Crystal, Symmetry, System, Method, Remark, Volume [Å³ per atom], lab value
Nb5Mo3, P4/mmm, at 4.5 GPa, HSE06 hybrid DFT, -, 16.5, -
Ti2AgB2, Cmmm, -, r2SCAN+SOC, -, 11.9, -
Mo3WN4, P-6m2, -1.6% uniaxial strain along [11-20], r2SCAN meta-GGA, -, 10.0, -
Hf2NbSn, P4/mmm, -, r2SCAN meta-GGA, -, 20.7, -
Hf2GaN, P63/mmc, -, DFT (PBEsol), -, 15.1, -
ScAu4Zn, P-1, -, r2SCAN meta-GGA, -, 17.5, -
HfNbGaC, P-3m1, -, SevenNet-l3i5 (machine-learned potential), -, 15.5, -
beta-cristobalite SiO2, I-42d, -, r2SCAN meta-GGA, -, 15.0, SiO2 (P3221): volume = 12.55 Å³/atom (diffraction)
MgTaNi2, P4/mmm, -, SevenNet-l3i5 (machine-learned potential), -, 14.9, -
ZrTi5Ga2N2, Amm2, -, HSE06 hybrid DFT, -, 14.0, -
Y4Cu4O4SSe3, P4mm, -, PET-OMAD-S (machine-learned potential), -, 15.5, -
NbW, Pm-3m, -, PET-OMat-S (machine-learned potential), -, 17.1, -
TaNi2Cu, P4/mmm, -, EAM (force field), -, 12.9, -
InAl4N2P3, R3m, -, BLYP, -, 18.2, -
ordered Si1.5Ge0.5C3, Cm, biaxially strained by -1.5% in the (100) plane, DFT (PBEsol), -, 9.8, -
monoclinic NiWO4, -, biaxially strained by -1% in the (001) plane, SevenNet-0 (machine-learned potential), not the ground state, 11.1, unstrained NiWO4 (P2/c): volume = 10.65 Å³/atom (diffraction)
CrB-type SrSi, -, -, DFT (PBEsol), -, 26.8, volume = 27.64 Å³/atom (diffraction)
ScTiV2P2, I4mm, -, r2SCAN meta-GGA, -, 14.4, -
Mg2C3, C2/m, +3.6% uniaxial strain along [001], DFT-LDA, -, 10.6, -
PdTa2S4Se2, C2/m, -, BEEF-vdW, -, 22.4, -
MgCd3SeTe3, Amm2, -, DFT (PBEsol), -, 32.4, -
CsC2O2, C2/m, uniaxially strained by +2.4% along [010], r2SCAN meta-GGA, -, 18.9, -
PdCu2Al3, P4/mmm, -, OFR2, -, 13.2, -
Zr2Pd2AlSb, I-42d, -, PET-OMat-S (machine-learned potential), -, 20.9, -
K2SnCd2Te4, C2/m, -, PET-OMat-S (machine-learned potential), -, 36.3, -
Ta2W5, R-3m, -, r2SCAN+SOC, -, 16.4, -
TaRuIrAl, Pmmm, -, vdW-DF-cx, -, 14.8, -
CaAg2In, Fm-3m, at 1.5 GPa, r2SCAN meta-GGA, -, 21.0, -
Be2TeO, P-4m2, -, DFT (PBEsol), -, 13.2, -
TiSiC2, R3m, -, DFT-LDA, -, 11.3, -
BaGa3Si, I4mm, -, PET-MAD-S 1.6 (machine-learned potential), -, 21.8, -
AlAsO4, P2/c, -, vdW-DF3-opt2, -, 9.1, AlAsO4 (P3121): volume = 13.68 Å³/atom (diffraction)